Computed values

At the DFT-PBEsol level, HfTi3O8 (space group C2/m, monoclinic) (ε_[010] = +3%, uniaxial) shows a lattice parameter a of 9.176 angstrom, a unit-cell edge length b of 6.209 angstrom, a cell length c of 4.606 angstrom, a ρ of 5.696 g/cm³, a mean nearest-neighbour (NN) spacing of 1.970 angstrom and a minimum distance from Hf to its nearest neighbors of 2.051 angstrom.
At the DFT-PBE level, Zr3Si3N8 (space group P-6) shows a CBM effective mass of 0.49 mₑ.
According to DFT-PBE, GaCu (space group P3m1, trigonal) has a ρ of 7.553 g/cm³, a mean nearest-neighbour (NN) spacing of 2.604 angstrom, a lattice parameter a of 2.825 angstrom, a cell length c of 12.71 angstrom and a ⟨d⟩ from the Ga site to its 12 NNs of 2.787 angstrom.
According to PBE+U, K4Mn3O6 (space group P-1, triclinic) has a lattice parameter a of 5.723 angstrom, a unit-cell edge length b of 5.754 angstrom and a cell length c of 8.198 angstrom.
At the DFT (r2SCAN) level, TaNb3P4 (space group C2) (+1.5% uniaxial strain along [100]) shows an E(ε) − E(0) of 4.123 meV/atom and a uniaxial normal stress (compression negative) of 5.635 GPa.
According to DFT (r2SCAN), Hf3Nb2C5 (space group R-3m, rhombohedral) (at 10 gigapascals) has an electronic DOS in a window of about ±0.2 eV centered on the Fermi energy of 0.269 states/eV per atom.
At the DFT-PBEsol level, Cd3SSe2 (space group Imm2, orthorhombic) shows a CBM effective mass of 0.07 mₑ.
According to LAK, BaO2 (space group Pnma) (at 3 GPa) (remark: doubtful) has a reciprocal of the direction-averaged inverse hole effective mass of 2.488 mₑ.
According to DFT (LDA), cubic perovskite barium metaplumbate (remark: doubtful: it includes the strain energy of another functional's geometry) has an E_form of -1.97 eV per atom.
At the MACE-MPA-0 (machine-learned potential) level, CdTe (space group P63/mmc) shows a cell volume per atom of 29.1 Å3/atom. Experimentally, CdTe (F-43m) has a volume of 34.01 Å³/atom (diffraction).
At the DFT-PBEsol level, MnAlF5 (space group Immm, orthorhombic) shows a cell volume per atom of 12.1 Å3/atom. Experimentally, MnAlF5 (Cmcm) has a volume of 12.03 Å³/atom (diffraction).
At the DFT (LDA) level, Mg2SnPF3 (space group P4/mmm, tetragonal) shows a cell volume per atom of 16.9 Å3/atom.
According to PET-OMat-S (machine-learned potential), AlB2-type WB2 (space group P6/mmm) has a minimum optical phonon frequency ω_min at the Γ point (imaginary modes negative) of 224.6 1/cm.
According to MACE-MPA-0 (machine-learned potential), Zn2STe (space group R3m) has an elastic stiffness coefficient c44 of 18.40 GPa, a νH of 0.311, a polycrystalline P-wave velocity of 3.967 km/s, an isotropic aggregate VS of 2.078 km/s and a Debye temperature from elastic wave velocities of 237.6 K.
According to DFT-PBEsol, simple cubic bismuth has a cell volume per atom of 33.3 Å3/atom. As measured, Bi (R-3m) has a volume of 35.07 Å³/atom (78 K, diffraction).
According to PET-OMAD-S (machine-learned potential), CdSnSb2 (space group R3m) has an elastic stiffness coefficient c44 of 13.64 GPa.
According to GW (G0W0 from LDA), WMoSe4 (space group P-6m2) (-0.8% biaxial strain in the (0001) plane) has a theoretical band gap of 1.28 eV. As measured, Mo0.5W0.5Se2 (monolayer, P63/mmc) has an optical gap of 1.57 eV (monolayer, 300 K, photoluminescence).
At the HSEsol level, CuPt-ordered Ga2PAs (space group R3m, rhombohedral) shows a theoretical lowest direct bandgap of 1.506 eV. Experimentally, GaP0.5As0.5 (alloy, F-43m) has a smallest direct gap of 2.04 eV (polycrystal, 1e+17 carriers per cm³, 300 K, electroreflectance).
According to CHGNet 0.3.0 (machine-learned potential), Ti4InAlO2 (space group P-6m2, hexagonal) (-1.6% equibiaxial strain in (10-10)) has a cell volume per atom of 14.0 Å3/atom.
At the PBEsol+U level, ZrTi3O8 (space group C222, orthorhombic) (ε_[010] = +0.5%, uniaxial) shows a cell volume per atom of 12.2 Å3/atom.
At the PET-OMat-S (machine-learned potential) level, Cs4PtPdC4 (space group P-3m1, trigonal) shows an incompressibility of 31 GPa.
At the GW (G0W0 from PBE) level, MgZnO2 (space group I-42d) (+1% biaxial strain in the (100) plane) shows a theoretical lowest direct bandgap of 3.800 eV. Experiment gives MgZnO2 (alloy, P63mc) a band gap of 4.5 eV (film).
At the GFN1-xTB (tight binding) level, LiTi2O4 spinel (+0.75% equibiaxial strain in (001)) shows a cell volume per atom of 8.1 Å3/atom. In the lab, unstrained LiTi2O4 (Fd-3m) shows a volume of 10.55 Å³/atom (diffraction).
At the DFT-PBEsol level, γ-SnF2 (space group P41212) (+2% biaxial strain in the (001) plane) shows a lattice parameter a of 5.152 angstrom, a cell length c of 8.103 angstrom, a ρ of 4.840 g/cm³, a mean nearest-neighbour (NN) spacing of 2.125 angstrom, a minimum distance from Sn to its nearest neighbors of 2.125 angstrom and a longest Sn bond length in the first coordination shell of 2.339 angstrom. In the lab, unstrained SnF2 (monoclinic, C2/c) shows a density of 4.875 g/cm³ (single crystal, 293 K, X-ray).